Simulation summary

## AlBa2S5Sb (Pnma)
r²SCAN results
clamped-ion permittivity ε$_{∞}$ computed with the r2SCAN functional: 5.22

## BaTe$_{2}$O$_{6}$ (Cmcm, orthorhombic)
r2SCAN+rVV10 results
ρ: 6.23 g cm⁻³
formation energy ΔE$_{cp}$ relative to the most competing phases: -24 meV atom⁻¹
atomisation energy per atom: 4.46 eV atom⁻¹

## L21 ScCu$_{2}$Al
r²SCAN results
incompressibility: 119 GPa

## spinel Lu$_{2}$MnSe$_{4}$
r²SCAN results
average volume per atom: 27 Å3/atom

## Ta$_{3}$BeB$_{3}$ (Imm2, orthorhombic)
r²SCAN results
ρ: 13.02 g cm⁻³
formation energy ΔE$_{cp}$ relative to the most competing phases: 20 meV atom⁻¹
atomisation energy per atom: 7.40 eV atom⁻¹
total DOS at the Fermi energy: 0.14 per eV per atom

## anti-CdI2-type Ti$_{2}$O
r²SCAN results
ρ: 5.11 g cm⁻³
formation energy ΔE$_{cp}$ relative to the most competing phases: 6 meV atom⁻¹
atomisation energy per atom: 6.05 eV atom⁻¹
total DOS at the Fermi energy: 0.31 per eV per atom
lab value: density = 5 g/cm³ (hexagonal, X-ray density)

## Sr$_{4}$CuMn$_{2}$O$_{9}$ (P1, triclinic)
r2SCAN+U+rVV10 results
remark: the magnetic order is undecided
largest site-resolved magnetic moment: 2.52 μB
saturation magnetization: 0.06 T
E(lowest non-FM order) − E(FM): -9 meV per magnetic atom

## Si2(CN2)N2 (Aea2)
the RPA on formation and cohesion (on r2SCAN's orbitals) results
atomisation energy per atom within the random phase approximation (RPA): 5.66 eV atom⁻¹
formation energy in the random phase approximation: -0.64 eV atom⁻¹

## Bi$_{6}$TiO$_{8}$(PO$_{4}$)$_{2}$ (C2, monoclinic)
HSE results
total magnetic moment per atom: 0.0 μ_B/atom

## Ba2(CN2)Cl2 (C2/m)
HSE results
calculated E$_{g}$^dir: 5.36 eV

## Ca$_{2}$MgO$_{3}$ (P$\bar{3}$m1, trigonal)
r²SCAN results
formation enthalpy: -3.1 eV atom⁻¹

## LuO9Sb3 (Cc)
r2SCAN+rVV10 results
formation enthalpy: -1.8 eV atom⁻¹

## L12 Ni$_{3}$Ge (Pm$\bar{3}$m, cubic)
r²SCAN results
average volume per atom: 11 Å3/atom

## Th$_{2}$NbB$_{6}$C$_{3}$ (P6/mmm, hexagonal)
GGA-PBEsol results
shear modulus G: 177 GPa
Young's modulus E: 420 GPa

## cesium tantalum telluride CsTaTe3 (P63/mmc), (11-20) surface plane
r2SCAN+rVV10 results
surface energy σ: 0.2 J/m²

## RbEr$_{2}$Cu$_{3}$Se$_{5}$ (Cmcm, orthorhombic)
r2SCAN+rVV10 results
shear modulus G: 33 GPa
Young's modulus E: 84 GPa

## Ga2Si2O7 (C2/c)
G₀W₀@r2SCAN, before the exciton results
calculated G0W0 band gap without excitonic effects: 7.30 eV

## Nb$_{3}$N$_{2}$ (11$\bar{2}$6) surface (R$\bar{3}$c, rhombohedral)
r²SCAN results
surface energy σ: 2.5 J/m²

## InOF (Fddd, orthorhombic)
G₀W₀@r2SCAN results
smallest direct quasiparticle gap from G0W0 on top of r2SCAN: 3.73 eV
direct QP gap minus fundamental QP gap (G_0W_0 from r2SCAN): 0.00 eV

## tetragonal β-Bi$_{2}$O$_{3}$
r2SCAN+rVV10 results
average volume per atom: 17 Å3/atom
lab value: volume = 16.88 Å³/atom (diffraction)

## ordered In$_{0.25}$Al$_{0.75}$N (Cm, monoclinic)
HSE results
calculated E$_{g}$^dir: 3.51 eV

## Cu3SbTe4 (I-42m), (110) surface
r²SCAN results
surface energy σ: 0.3 J/m²

## Ti2Ni-type Hf$_{2}$Co
LDA results
average volume per atom: 17 Å3/atom

## Cs$_{2}$In$_{2}$As$_{2}$O (C2/m, monoclinic)
the study of doping limits (r2SCAN+rVV10, against HSE06's band edges) results
p-type Fermi level limit above E$_{v}$: -0.07 eV
E$_{C}$ − E$_{F}$ at the n-type doping limit: -0.51 eV

## Gd2S3-type Sc$_{2}$O$_{3}$ (Pnma, orthorhombic)
r²SCAN results
formation enthalpy: -3.7 eV atom⁻¹
lab value: Sc2O3 (Ia-3): formation enthalpy = -1918.8 kJ/mol, or -3.9774 eV/atom (298 K)

## NaLiZnTe2 (P2/m)
r2SCAN+rVV10 results
shear modulus G: 17 GPa
Young's modulus E: 43 GPa

## IrO$_{2}$ (P4$_{2}$/mnm, tetragonal)
r²SCAN results
average volume per atom: 11 Å3/atom
lab value: volume = 10.68 Å³/atom (diffraction)

## Sr$_{2}$P$_{2}$S$_{6}$ (P2$_{1}$/c, monoclinic)
HSE results
total magnetic moment per atom: 0.0 μ_B/atom

## CrVO$_{4}$ (Cmmm, orthorhombic)
r2SCAN+U results
largest site-resolved magnetic moment: 2.21 μB
saturation magnetization: 0.60 T
abs(P(E$_{F}$)): 100 %
E(lowest non-FM order) − E(FM): 17 meV per magnetic atom
lab value: CrVO4 (Cmcm): ordered moment = 2.1 μB (for Cr, 4.2 K)

## K$_{2}$HgSe$_{2}$ (I4/mmm, tetragonal)
r²SCAN results
ρ: 3.82 g cm⁻³
formation energy ΔE$_{cp}$ relative to the most competing phases: 6 meV atom⁻¹
atomisation energy per atom: 2.45 eV atom⁻¹

## MgSO4 (Pnma)
r2SCAN+rVV10 results
incompressibility: 80 GPa
lab value: MgSO4 (Cmcm): bulk modulus = 64.11 GPa (neutron powder diffraction to 6.4 GPa at room temperature)

## MgB$_{2}$O$_{4}$ (C2/c, monoclinic)
r2SCAN+rVV10 results
total magnetic moment per atom: 0.0 μ_B/atom